Simulation summary

crystal	space group	system	functional	remark	result	experiment
BP	P63/mmc, no. 194	-	DFT (LDA)	-	lowest optical phonon frequency at Γ (imaginary shown as negative) 42.76 cm-1	-
L11 PtCu	-	-	DFT (r2SCAN)	doubtful	average DOS within approximately ±0.2 eV of the Fermi level 0.397 states/eV per atom	-
BAl2P2As	Imm2, no. 44	-	HSE06@PBE	-	theoretical band-gap energy 1.6 eV	-
paraelectric LiNbO3	-	-	DFT (PBEsol)	-	atomic volume 11 Å³/atom	volume = 10.29 Å³/atom (diffraction)
Co2Ge	Pnma, no. 62	under biaxial strain of +1% in the (010) plane	DFT (PBEsol)	-	lattice constant a 5.010 Å; length of lattice vector b 3.744 Å; cell parameter along the c axis 7.220 Å; ρ_calc 9.343 g/cc; mean distance to the closest neighbouring atom 2.348 Å; shortest Co–neighbor distance in the first coordination shell 2.331 Å	Co2Ge (orthorhombic Co2Si-type, Pnma): a = 5.02, b = 3.82, c = 7.26 Å (XRD, on the paper's own axes); unstrained Co2Ge (hexagonal, P63/mmc): density = 8.91 g/cm³
wurtzite GaN	P63mc	-2% biaxial strain in the (0001) plane	DFT (PBEsol)	-	atomic volume 11 Å³/atom	unstrained GaN (P63mc): volume = 11.52 Å³/atom (diffraction)
Li2GeWO6	R-3, no. 148	under biaxial strain of +3.6% in the (10-10) plane	DFT (LDA)	-	atomic volume 10 Å³/atom	-
Li2TaNbS6	R-3	-	DFT (PBEsol)	-	atomic volume 18 Å³/atom	-
FeTeSe	Pmn21, no. 31	+0.75% [010] uniaxial strain	DFT (PBE)	-	atomic volume 20 Å³/atom	-
Fe8Co5Ni3	P2/m, no. 10	+1.6% (001) biaxial strain, out-of-plane dimension fixed	EAM (force field)	doubtful: it relaxed to a cell whose proportions differ from the given one's by over 8%	elastic strain energy 6.557 meV per atom; average in-plane normal stress (+ tensile, − compressive) 5.563 GPa	-
wurtzite MgTe	-	-	B3LYP	-	theoretical Eg^dir 3.763 eV	band gap = 3.49 eV (β, wurtzite, direct)
BaPbZr2O6	Amm2, no. 38	-	DFT (PBE)	-	hole effective mass mh* harmonically averaged over directions 1.624 m₀	-
TiSiO4	I41md, no. 109	-	PBEsol+U	-	theoretical Eg^dir 1.977 eV	-
L12 Co3Pt	-	pressurized to 5 GPa	DFT (PBEsol)	without LO-TO splitting	highest optical phonon frequency at Γ 236 cm-1	-
P2SiWO8	Pm	-	rev-vdW-DF2	-	ρ_calc 4.453 g/cc; mean distance to the closest neighbouring atom 1.661 Å; lattice constant a 4.740 Å; length of lattice vector b 6.609 Å; cell parameter along the c axis 4.893 Å; β (conventional cell) 102.1 degrees	-
IrCo2Ga3	P4/mmm, no. 123	pressurized to 3 GPa	DFT (PBEsol)	-	average DOS within approximately ±0.2 eV of the Fermi level 0.424 states/eV per atom; spin polarization near the Fermi level 21.94 %; maximum site-projected spin moment 0.303 μB	-
SnPtSSe3	-	ultrathin sheet	HSE06@PBE	doubtful	E_vac − E_VBM 5.9 eV	-
cubic Laves phase ThRu2	-	+2% (001) biaxial strain, out-of-plane dimension fixed	SCAN	-	average DOS within approximately ±0.2 eV of the Fermi level 1.170 states/eV per atom	-
Ru2PtNi	P-6m2, no. 187	-	vdW-DF2	-	formation energy from the elements 0.2 eV/atom	-
Ge2Si	P3m1, no. 156	-	GFN1-xTB (tight binding)	-	arithmetic mean of the Voigt and Reuss shear moduli 36.67 GPa; VRH-averaged elastic modulus E 94.31 GPa; second-order elastic constant C11 127.5 GPa; second-order elastic constant C12 50.50 GPa; second-order elastic constant C13 43.21 GPa	-
Hf2SnS3Se3	-	ultrathin sheet, in-plane εxx = εyy = +3%	HSE06@PBE	-	E_vac − E_CBM 5.3 eV	-
Hf2MoNbN4	P-6m2, no. 187	-	PET-MAD-S 1.6 (machine-learned potential)	-	second-order elastic constant C44 154.6 GPa; Poisson's ratio (Voigt–Reuss–Hill average) 0.222; polycrystalline longitudinal sound velocity 6.349 km s⁻¹; aggregate shear-wave velocity VS 3.794 km s⁻¹; Debye temperature ΘD from the average sound velocity 564.9 K	-
W2S3Se	P3m1	-	PBE+D3(BJ)	-	theoretical band-gap energy 0.6 eV	-
InGaBi2	P-4m2, no. 115	-	PET-OMat-S (machine-learned potential)	-	bulk modulus B0 31 GPa	-